DFT-PBEsol predicts that HfZr2B6 (space group R-3m) has a speed of sound (longitudinal, polycrystalline) of 8.595 km/s, a transverse acoustic velocity v<sub>T</sub> in polycrystalline form of 5.575 km/s and a Θ<sub>D</sub> (elastic) of 845.9 K.
When unstrained SSr (NaCl structure, Fm-3m) is measured, the smallest direct gap is 4.83 eV (2 K, at X). r²SCANh predicts that SSr (space group No. 225) (lattice fixed to that of BaS) has a calculated minimum vertical band gap of 4.072 eV.
DFT-PBE predicts that GeMgN<sub>2</sub> (space group No. 160) (biaxial ε<sub>∥</sub> = -1.2%, (0001) plane) has a strain energy of 3.850 meV per atom and a mean in-plane normal stress in the tension-positive convention of -3.953 GPa.
DFT-PBE predicts that CHfNZr (space group No. 156) has a density of states N(E) averaged over approximately E<sub>F</sub> ± 0.2 eV of 0.313 states/eV per atom and a mean magnitude of the group velocity on the Fermi surface of 5.174 10⁵ m/s.
DFT-PBE predicts that HfNb3C4 (space group Pm-3m) has a density of states N(E) averaged over approximately E<sub>F</sub> ± 0.4 eV of 0.333 states/eV per atom.
DFT (LDA) predicts that HfSiTi (space group No. 216) has a total magnetic moment per atom of 0.39 μB per atom.
In the lab, BP (F-43m) at ambient pressure shows a volume of 11.68 Å³/atom (diffraction). DFT-r2SCAN predicts that zinc blende BP (space group No. 216) (at a pressure of 5 GPa) has a mean atomic volume of 11.3 Å^3/atom.
DFT-PBEsol gives CaF<sub>8</sub>Sr<sub>3</sub> (space group No. 221) a bulk modulus K of 76 GPa.
Measurements on SnTe (Fm-3m) find a band gap of 0.18 eV. r²SCAN+SOC predicts that β-SnTe (remark: doubtful: so small a gap may close between the k-points) has a calculated band gap E<sub>g</sub> of 0.08 eV.
RPBE gives AlCu<sub>3</sub> (space group No. 47) (lattice fixed to that of NiCu<sub>3</sub>) (remark: doubtful) a mean magnitude of the group velocity on the Fermi surface of 9.838 10⁵ m/s.
In experiments on SZn (F-43m), the band gap is 3.67 eV (sphalerite). DFT-r2SCAN gives zinc blende SZn a calculated minimum vertical band gap of 2.730 eV.
DFT-PBEsol predicts that GaGeHSr (space group No. 156) has a mean atomic volume of 18.6 Å^3/atom.